| formula | space group | system | functional | remark | result | expt. |
|---|---|---|---|---|---|---|
| cadmium tin telluride (CdSnTe2) | R-3m, No. 166 | on the lattice of PbSnTe2 | PBEsol | - | density of states within about 0.2 eV of the Fermi level 0.179 states/eV per atom | - |
| calcium pyrovanadate | C2/m, No. 12 | - | optB88-vdW | doubtful | mean electron mass 1.98 m_e | - |
| yttrium silver gold telluride (Y4AgAu3Te2) | Imm2, No. 44 | - | MACE-MPA-0 (machine-learned potential) | - | bulk modulus 67 GPa | - |
| Ga3AlN4 | Pm | - | MACE-MPA-0 (machine-learned potential) | - | energy of formation -0.77 eV/atom | - |
| Pt2SnS2TeSe3 | Cm, No. 8 | - | r2SCAN+D3(BJ) | - | mean distance from Se to its 3 nearest neighbours 2.562 Å; mean distance from Te to its 3 nearest neighbours 2.632 Å | - |
| cadmium manganese telluride (Cd2MnTe3) | P63mc, No. 186 | - | PBEsol | not the ground state; without LO-TO splitting | top optical phonon 198 cm-1 | - |
| barium aluminate | C2, No. 5 | -3.6% uniaxial strain along [001] | SCAN+rVV10 | - | volume 14.6 Å³/atom | unstrained BaAl2O4 (P6322): volume = 14.82 Å³/atom (diffraction) |
| strontium bismuth selenide (Sr3Bi2Se6) | R-3m, No. 166 | - | rev-vdW-DF2 | - | calculated smallest direct gap 0.615 eV | - |